Calculated properties

| Formula | Space group | System | Theory | Remark | Result | experiment |
|---|---|---|---|---|---|---|
| TmBi₂O₄Br | P4/mmm, No. 123 | - | HISS | doubtful: the run may have ended in a false, metastable or unconverged electronic or spin state | largest local spin magnetic moment μ_spin 1.949 μB | - |
| ordered In₀.₇₅Al₀.₂₅P | R3m, No. 160 | - | HSE | - | calculated energy band gap 1.8 eV | In0.75Al0.25P (alloy, P63mc): band gap 2.05 eV (nanostructure, 300 K, cathodoluminescence) |
| Sr₂CaO₃ | P3̄m1, No. 164 | - | DFT-LDA | - | me* 0.51 m_0 | - |
| CsZnCdBO₃Cl₂ | R3, No. 146 | - | GGA-PBEsol | - | longitudinal sound velocity vl (polycrystalline) 3.645 km/s; polycrystalline transverse sound velocity 1.785 km/s; ΘD (elastic) 205.5 K | - |
| Ba₂MgSe₃ | Immm, No. 71 | - | WC | - | hole effective mass mh* harmonically averaged over directions 0.464 m_0; median energy of optical excitations 5.157 eV | - |
| RbNiH | Cmcm, No. 63 | - | r²SCAN | - | volume per atom 22 Å³ per atom | - |
| Pt₃Zn₂Al | Cmmm, No. 65 | - | HSE | - | calculated energy band gap 0.0 eV | - |
| HgIn₄As₄Se | R3m, No. 160 | - | PET-OMat-S (machine-learned potential) | - | volume per atom 30 Å³ per atom | - |
| CaNiPt₂Al₂ | Cmmm, No. 65 | - | MACE-MPA-0 (machine-learned potential) | - | E_f -0.9 eV/atom | - |
| ordered Cs₀.₅Li₀.₅CuBr₂ | I222, No. 23 | uniaxially strained by +0.5% along [100] | r²SCAN | - | volume per atom 32 Å³ per atom | - |
| SrMgTaPt₂ | I4̄m2, No. 119 | - | GGA-PBEsol | - | volume per atom 21 Å³ per atom | - |
| Fr₂WOCl₅ | I4mm, No. 107 | at p = 8 GPa | GGA-PBEsol | - | density of electronic states g(E) within roughly 0.2 eV on either side of the Fermi level 0.315 states/eV per atom | - |